DFT results

At the PET-MAD-S 1.6+D3(BJ) (machine-learned potential) level, monoclinic Sb6S4Se2Te3 [Cm, no. 8] shows a cell volume per atom of 28 Å³/atom.
According to r²SCAN, a neutral Sb vacancy in ZrRh8Sb2 [Immm] (33-atom cell) has an electronic DOS in a window of about ±0.4 eV centered on the Fermi energy of 0.872 states/eV per atom.
At the r²SCAN level, a neutral Se-on-Bi antisite (site 2 of 2) in Bi2Se3 [P21/m] (40-atom cell) (remark: doubtful: a missing or small moment may come from starting with too little spin, or none) shows a calculated widest DOS gap near the Fermi level EF of 0.676 eV and a calculated occupied-unoccupied gap of 0.000 eV. Experimentally, undoped Bi2Se3 (rhombohedral alpha, R-3m) has a band gap of 0.35 eV.
At the PBEsol level, the (110) surface of ScCoCuIn [F-43m] (6.6 Å film) shows a magnetization M of 0.0 μB/atom.
According to PET-MAD-S 1.6 (machine-learned potential), Rh2Pt3 [I4/mmm] has a frequency of the lowest Γ-point optical mode (negative values denote imaginary frequencies) of 67.02 1/cm.
At the r²SCAN+D3(BJ) level, the (10-10) face of alpha-UO3 [P-3m1, no. 164] (13.0 Å thin film) (remark: doubtful: it includes the strain energy of another functional's geometry) shows a surface energy per unit area of 0.9 J m-2.
At the r²SCAN level, the (10-11) face of hexagonal Ru2SrO6 [P63/mcm, no. 193] (4.1 Å thin film) shows a VBM depth below vacuum of 5.6 eV.
At the rMS-RPBEl level, cubic Bi3Sn4In4Sb [P-43m, no. 215] shows a formation energy from the elements of 0.1 eV/atom.